DFT results

With r2SCAN, we obtain for LaPt2Si (space group I41/amd) a V/N of 20 Å^3/atom.
With HSE06, we obtain for SnSO4 (space group Pnma) a V/N of 16 Å^3/atom. In the lab, it shows a volume of 13.87 Å³/atom (diffraction).
Calculations on MoInO₂ (space group P2₁/m) with r2SCAN+rVV10 yield a V/N of 13 Å^3/atom.
Calculations on Al₂Sr₃As₄ (space group C2/c) with r2SCAN yield a V/N of 27 Å^3/atom.
Calculations on Ca₃GeS₄ (space group Pmmn) with HSE06 yield a V/N of 23 Å^3/atom.
Calculations on PrAg16Ga8Al7Se32 (space group P1) with HSEsol yield a V/N of 24 Å^3/atom.
Calculations on Ti₆N₇ (space group Cm) with revTPSS yield a V/N of 10 Å^3/atom.
With r2SCAN, we obtain for MnGd₁₅Ca₈O₃₂ (space group C2/m) a V/N of 16 Å^3/atom.
With r2SCAN, we obtain for Si₇C₃O₂N₄ (space group Cmc2₁) a V/N of 11 Å^3/atom.
With HSEsol, we obtain for Zn₁₆CdCa₇Sb₁₆ (space group C2/m) a V/N of 25 Å^3/atom.
Calculations on Zr₁₆Si₄C₅N₁₅ (space group P3m1) with r2SCAN yield a V/N of 12 Å^3/atom.
Calculations on Pt₃Mn₂ThSb₃ (space group Imm2) with r2SCAN yield a V/N of 23 Å^3/atom.
Calculations on Ni₂PaLaSi₂ (space group P3̄m1) with r2SCAN yield a V/N of 19 Å^3/atom.
Calculations on NaGdAg6V8O8F32 (space group P1) with r2SCAN yield a V/N of 13 Å^3/atom.
With rev-vdW-DF2, we obtain for Sn3Br4F8 (space group P21/c) a V/N of 24 Å^3/atom.
With r2SCAN+rVV10, we obtain for Cs4ZnTe5 (space group C2/c) a V/N of 42 Å^3/atom.